First-principles data

Sn4GaZn3Ba2 (space group P-4m2) by r²SCAN => lattice constant a 4.836 Å, lattice parameter c 11.10 Å, mass density 6.496 g/cm³, mean nearest-neighbour distance 2.927 Å, average bond length from Ga to its 4 closest atoms 2.807 Å
calcium-intercalated graphite (CaC6), zirconium at the calcium position (Zr_Ca), 1 in every 8 substituted by r²SCAN+rVV10 (remark: doubtful) => substitutional energy 1.25 eV
Al5AsTeSe3 (space group Imm2) by GGA-PBEsol => heat of formation -0.39 eV/atom
(1 1 0) Sc2AsSb surface (space group P4/mmm), film thickness 16.9 Å by PET-OMat-S (machine-learned potential) => surface formation energy 0.49 J/m²
CuAgTeO (space group P4/nmm) by MACE-MPA-0 (machine-learned potential) => isotropic shear modulus μ (Hill approximation) 16.18 GPa, E_VRH 43.47 GPa, stiffness matrix element C11 105.9 GPa, stiffness matrix element C12 75.28 GPa, stiffness matrix element C13 26.85 GPa, stiffness matrix element C33 37.44 GPa
GaNi5Ir2 (space group Fmmm), zinc at the gallium position (Zn_Ga), 1 in every 4 substituted by r²SCAN => average DOS within approximately ±0.4 eV of the Fermi level 1.280 states/eV per atom
PtSi, (101)-cut slab, about 8 Å thick, with palladium in place of the outermost platinum by BEEF-vdW => work function φ 4.76 eV
NiZrSi (space group Imm2) by PET-OMat-S (machine-learned potential) => compression modulus 153 GPa
ThBrCl (space group P2_1/m) by rMS-RPBEl => average DOS within approximately ±0.4 eV of the Fermi level 0.449 states/eV per atom
Cu2Ni5La5 (space group C2/m), calcium at the lanthanum position (Ca_La) (11-fold site), 1 in every 15 substituted by r²SCAN+SOC => average DOS within approximately ±0.4 eV of the Fermi level 0.657 states/eV per atom
Li2NaAsO4 (space group Pmn2_1), chlorine at the oxygen position (Cl_O) (site 2 of 3), 1 in every 16 substituted by HSE06 => lattice constant a 6.927 Å, unit-cell edge length b 5.276 Å, lattice parameter c 5.322 Å, average distance from the dopant site to its nearest neighbor 2.258 Å, volumetric strain based on volume per atom 5.468 %
ZnHg2S3 (space group Cmc2_1) by r²SCAN+D3(BJ) => heat of formation -0.52 eV/atom
Pb2Sn8Se5Te5 (space group P1) by CAM-B3LYP (remark: doubtful) => theoretical widest DOS gap near the Fermi level EF 3.212 eV, theoretical energy of the lowest unoccupied state relative to the highest occupied state 3.212 eV
InAg2Er (space group Fm-3m) by GGA-PBEsol => lattice constant a 6.893 Å, mass density 10.10 g/cm³, mean nearest-neighbour distance 2.985 Å, shortest interatomic distance 2.985 Å; vs measured: a = 6.882 Å (diffraction)
Al4RhYGe2 (space group R-3m) by GGA-PBEsol => average DOS within approximately ±0.2 eV of the Fermi level 0.267 states/eV per atom, isotropic shear modulus μ (Hill approximation) 50.82 GPa, E_VRH 129.2 GPa, stiffness matrix element C11 161.6 GPa, stiffness matrix element C12 71.49 GPa, stiffness matrix element C13 55.37 GPa
Co8Hf (space group I4/mmm), iridium at the cobalt position (Ir_Co) (next to 10 Co and 2 Hf), 1 in every 24 substituted by BEEF-vdW => average DOS within approximately ±0.4 eV of the Fermi level 1.065 states/eV per atom, spin polarisation near the Fermi level -62.80 %, net magnetic moment of the simulation cell (spin only) 32.59 Bohr magnetons, maximum local spin moment 1.521 Bohr magnetons